First-principles data

compound & symmetry & system & experiment & functional & remark & result \\
\hline
orthorhombic PdPS & Pbcn & selenium incorporated on the sulfur sublattice, 1 in 16 & undoped PdPS (Pbcn): band gap 1.45 eV & HISS & - & theoretical largest eigenvalue gap in the neighborhood of the Fermi level 2.270 eV; theoretical highest occupied to lowest unoccupied eigenvalue gap 2.270 eV \\
TlSe-type KInS2 & - & neutral hydrogen interstitial, 32-atom cell & - & DFT-LDA & - & theoretical largest eigenvalue gap in the neighborhood of the Fermi level 1.832 eV; theoretical highest occupied to lowest unoccupied eigenvalue gap 0.000 eV \\
rhombohedral SnSb2Te4 & R-3m & gallium incorporated on the antimony sublattice, 1 in 8 & - & HSE06 hybrid DFT & doubtful & theoretical largest eigenvalue gap in the neighborhood of the Fermi level 0.248 eV \\
orthorhombic SnGeN2 & Ima2 & antimony incorporated on the tin sublattice, 1 in 8 & - & DFT-LDA & - & theoretical largest eigenvalue gap in the neighborhood of the Fermi level 0.532 eV; theoretical highest occupied to lowest unoccupied eigenvalue gap 0.000 eV \\